{"compound": "Ba2ZrTiO6", "space_group": "P4mm", "system": "-1% biaxial strain in the (001) plane", "method": "PBE", "unit cell dimension a [Å]": 5.752, "unit-cell edge length c [Å]": 4.287, "density [g/cc]": 5.967, "mean distance to the closest neighbouring atom [Å]": 2.150, "shortest O–X distance (X in the first shell) [Å]": 1.804, "maximum first-shell bond length around oxygen [Å]": 2.183}
{"compound": "InGaAl2N4", "space_group": "P3m1", "method": "PW91", "mh* (harmonic average over directions) [m₀]": 0.629}
{"compound": "WMoS2Te2", "space_group": "P3m1", "system": "+1.5% biaxial strain in the (0001) plane", "method": "PBE+D3(BJ)", "strain perpendicular to the (0001) plane [%]": -0.554}
{"compound": "InAlO3", "space_group": "R3", "method": "MACE-MPA-0 (machine-learned potential)", "Voigt–Reuss–Hill shear modulus [GPa]": 75.17, "polycrystalline Young's modulus (Hill) [GPa]": 191.2, "C11 [GPa]": 309.0, "C12 [GPa]": 115.2, "C13 [GPa]": 60.33, "C33 [GPa]": 208.2}
{"compound": "FeNi", "space_group": "R-3m", "method": "WC", "atomic volume [Å³/atom]": 10.8, "expt.": "FeNi (P4/mmm): volume = 11.49 Å³/atom (diffraction)"}
{"compound": "In8PAs7", "space_group": "I-42m", "method": "MACE-MPA-0+D3(BJ) (machine-learned potential)", "atomic volume [Å³/atom]": 28.3}
{"compound": "BaTiCO", "space_group": "P3m1", "method": "PBEsol", "ΔHf [eV per atom]": -1.11}
{"compound": "CdZnS2", "space_group": "P3m1", "system": "-4.5% biaxial strain in the (0001) plane, other dimensions held", "method": "r2SCAN", "remark": "without LO-TO splitting", "highest optical phonon frequency at Γ [cm^-1]": 384}
{"compound": "Ag6SnSb", "space_group": "Pmm2", "method": "PET-MAD-S 1.6 (machine-learned potential)", "atomic volume [Å³/atom]": 19.2}
{"compound": "Li6CuAl", "space_group": "P-6m2", "method": "PET-OMAD-S (machine-learned potential)", "atomic volume [Å³/atom]": 16.1}
{"compound": "CaFe2S4", "space_group": "I4_1/amd", "system": "at 9 GPa", "method": "revPBE", "remark": "doubtful: the average over energy may be far from the value at the Fermi level itself, and can even change the other way", "electronic density of states near the Fermi level (within about 0.4 eV) [states/eV per atom]": 0.518}
{"compound": "In3Ga2AlSb6", "space_group": "Cm", "method": "SCAN", "remark": "doubtful: it includes the strain energy of another functional's geometry", "ΔHf [eV per atom]": -0.16}
{"compound": "A15 V3Ga", "space_group": "Pm-3n", "system": "+2.25% shear strain between [110] and [001]", "method": "PBEsol", "electronic density of states near the Fermi level (within about 0.2 eV) [states/eV per atom]": 1.792, "ΔE vs. the undeformed cell [meV/atom]": 0.363, "shear stress [GPa]": 0.422}
{"compound": "Cu3CoNi2P3", "space_group": "Amm2", "system": "-1.5% biaxial strain in the (010) plane, other dimensions held", "method": "PBE+rVV10L", "electronic density of states at the Fermi level N(EF) [states/eV per atom]": 0.508}
{"compound": "HfTaNbC3", "space_group": "I4mm", "method": "PBEsol", "ΔHf [eV per atom]": -0.79}
{"compound": "MgY2NiCu", "space_group": "Cmmm", "method": "PBEsol", "atomic volume [Å³/atom]": 20.2}
{"compound": "cubic double perovskite Sr2AlSbO6", "system": "at 15 GPa", "method": "HSE06@PBE", "calculated band gap [eV]": 4.62}
{"compound": "Sn2BiTaO6", "space_group": "R-3", "system": "on the lattice of Pb2BiTaO6", "method": "PBEsol", "mh* (harmonic average over directions) [m₀]": 0.550}
{"compound": "ScGaN2", "space_group": "Fd-3m", "method": "LAK", "remark": "doubtful: it includes the strain energy of another functional's geometry", "ΔE vs. R-3m order [meV/atom]": 3.178}
{"compound": "Al4PSbAs2", "space_group": "I-4", "system": "+2.4% biaxial strain in the (110) plane, other dimensions held", "method": "r2SCAN", "mh* (harmonic average over directions) [m₀]": 0.260, "ΔE vs. the undeformed cell [meV/atom]": 14.55, "⟨σ∥⟩ (tension positive) [GPa]": 3.895}
{"compound": "B4N3Sb", "space_group": "Pmm2", "method": "PBE+D3(BJ)", "electronic density of states near the Fermi level (within about 0.2 eV) [states/eV per atom]": 0.291}
{"compound": "HfTiSi2", "space_group": "Cmmm", "method": "LDA (VWN)", "electronic density of states near the Fermi level (within about 0.2 eV) [states/eV per atom]": 0.541}
{"compound": "Ge3Sn3N8", "space_group": "R3", "method": "PET-OMAD-S (machine-learned potential)", "bulk modulus K [GPa]": 127}
{"compound": "HfZrSi2O8", "space_group": "C222", "method": "SCAN", "calculated lowest direct band-gap energy E_dir [eV]": 4.080}
{"compound": "tantalum phosphide", "space_group": "P-6m2", "system": "on the lattice of MoP", "method": "optB88-vdW", "C13 [GPa]": 228.3, "C33 [GPa]": 553.1, "C44 [GPa]": 255.6}
{"compound": "Ge4Si5C5", "space_group": "Cm", "method": "GFN1-xTB (tight binding)", "remark": "doubtful: it relaxed to a cell whose proportions differ from the given one's by over 8%", "atomic volume [Å³/atom]": 14.7}
{"compound": "BST50", "space_group": "P4mm", "method": "PBE0", "calculated lowest direct band-gap energy E_dir [eV]": 4.418, "expt.": "BaSrTi2O6 (alloy, Pm-3m): smallest direct gap = 3.96 eV (film, optical transmittance)"}
{"compound": "RbYCdN2", "space_group": "P222", "system": "+2.4% biaxial strain in the (100) plane", "method": "PET-OMAD-S (machine-learned potential)", "atomic volume [Å³/atom]": 25.1}
{"compound": "Ta6GaPb", "space_group": "Pm-3", "method": "PBEsol", "ΔHf [eV per atom]": 0.10}
{"compound": "LiAgO", "space_group": "C2/c", "system": "at 2.5 GPa", "method": "r2SCAN", "calculated lowest direct band-gap energy E_dir [eV]": 1.391}
{"compound": "S3MoO12", "space_group": "R-3", "method": "PBE", "atomic volume [Å³/atom]": 10.4}
{"compound": "AuGaTe2", "space_group": "R-3m", "method": "PBEsol", "ΔHf [eV per atom]": -0.08}